## AlTe (Fm-3m), -1.5% [001] uniaxial strain
PET-OMAD-S (machine-learned potential) results
remark: without LO-TO splitting
highest zone-center phonon: 193 cm⁻¹

## BaNiO3 (P6_3mc), +3% [11-20] uniaxial strain
r2SCAN results
remark: doubtful; without LO-TO splitting
highest zone-center phonon: 645 cm⁻¹

## HgZn5S4Te2 (R3), +4.5% shear, axes [11-20] and [0001]
r2SCAN results
remark: without LO-TO splitting
highest zone-center phonon: 313 cm⁻¹

## Cu2SnS3 (Cc), -1% [001] uniaxial strain
PBEsol results
remark: without LO-TO splitting
highest zone-center phonon: 348 cm⁻¹

## delafossite CuGaO2 (R-3m), +1% biaxial strain in the (10-10) plane
PET-OMat-S+D3(BJ) (machine-learned potential) results
remark: without LO-TO splitting
highest zone-center phonon: 675 cm⁻¹
measured: unstrained CuGaO2 (rhombohedral delafossite, R-3m): highest zone-centre phonon 729 cm⁻¹ (Raman spectroscopy)

## NbPt3 (Pm-3m)
r2SCAN results
remark: without LO-TO splitting
highest zone-center phonon: 166 cm⁻¹

## Cd3ZnSTe3 (R3m), (11-20) biaxial strain, ε = -1.5%
HSE06 results
remark: without LO-TO splitting
highest zone-center phonon: 276 cm⁻¹

## In4PSb3 (P3m1)
PET-OMat-S (machine-learned potential) results
remark: without LO-TO splitting
highest zone-center phonon: 275 cm⁻¹

## As2S2Se (R-3m)
PET-OMat-S+D3(BJ) (machine-learned potential) results
remark: without LO-TO splitting
highest zone-center phonon: 305 cm⁻¹

## CaIn2SnO6 (R3), at 3 GPa
HSE06 results
remark: without LO-TO splitting
highest zone-center phonon: 644 cm⁻¹

## Cu2Sn2As3Sb (C2)
PBEsol results
remark: without LO-TO splitting
highest zone-center phonon: 255 cm⁻¹

## MgYPtGe2 (I-4m2)
HSE06 results
remark: without LO-TO splitting
highest zone-center phonon: 318 cm⁻¹

## Zn4Hg2Se4TeS (Cm)
r2SCAN results
remark: without LO-TO splitting
highest zone-center phonon: 264 cm⁻¹

## Co2NiSn3 (C2/m), lattice fixed to that of Co2NiAl3
PET-OMat-S (machine-learned potential) results
remark: without LO-TO splitting
highest zone-center phonon: 357 cm⁻¹

## CoNi2Al (R-3m)
r2SCAN results
remark: without LO-TO splitting
highest zone-center phonon: 353 cm⁻¹

## Co2Zn2Ge (P-3m1)
r2SCAN results
remark: without LO-TO splitting
highest zone-center phonon: 292 cm⁻¹

## Zr5RuAl4 (P4/mmm)
PBEsol results
remark: without LO-TO splitting
highest zone-center phonon: 290 cm⁻¹

## AgCd2BO4 (I-42m), lattice fixed to that of AgZn2BO4
PBEsol results
remark: without LO-TO splitting
highest zone-center phonon: 1053 cm⁻¹

## CsI2 (C2/m)
HSEsol results
remark: without LO-TO splitting
highest zone-center phonon: 171 cm⁻¹

## CsBaCl3 (P4/mbm), lattice fixed to that of CsSrCl3
PBEsol results
remark: without LO-TO splitting
highest zone-center phonon: 275 cm⁻¹

## PbAg2Se2 (P-3m1)
PBEsol results
remark: without LO-TO splitting
highest zone-center phonon: 165 cm⁻¹

## PbSn (R-3m)
PBEsol results
remark: without LO-TO splitting
highest zone-center phonon: 161 cm⁻¹

## F (R-3m), P = 1.5 GPa
r²SCAN+D3(BJ) results
remark: without LO-TO splitting
highest zone-center phonon: 1034 cm⁻¹

## SrBaF4 (R-3m)
r2SCAN results
remark: without LO-TO splitting
highest zone-center phonon: 308 cm⁻¹

## CdBeZn2S4 (P3m1)
r2SCAN results
remark: without LO-TO splitting
highest zone-center phonon: 590 cm⁻¹

## MgLa2Y (P4mm), (001) biaxial strain, ε = +1.6%
PBEsol results
remark: without LO-TO splitting
highest zone-center phonon: 203 cm⁻¹

## YNiAuZn (R3m)
HSE06 results
remark: without LO-TO splitting
highest zone-center phonon: 201 cm⁻¹

## HgS (P6_3mc)
Stillinger-Weber (force field) results
remark: without LO-TO splitting
highest zone-center phonon: 349 cm⁻¹
measured: HgS (P3121): highest zone-centre phonon 342 cm⁻¹ (Raman and infrared spectroscopy)

## Si3GeSn2 (I-4m2)
r2SCAN results
remark: without LO-TO splitting
highest zone-center phonon: 374 cm⁻¹

## Cd2HgZnTe4 (P3m1), +4.5% shear, axes [0001] and [11-20]
PBEsol results
remark: without LO-TO splitting
highest zone-center phonon: 178 cm⁻¹

## K2Ca2PAs (P4mm)
PET-OMat-S (machine-learned potential) results
remark: without LO-TO splitting
highest zone-center phonon: 232 cm⁻¹

## GaSeCl (P21/m)
rVV10 results
remark: without LO-TO splitting
highest zone-center phonon: 391 cm⁻¹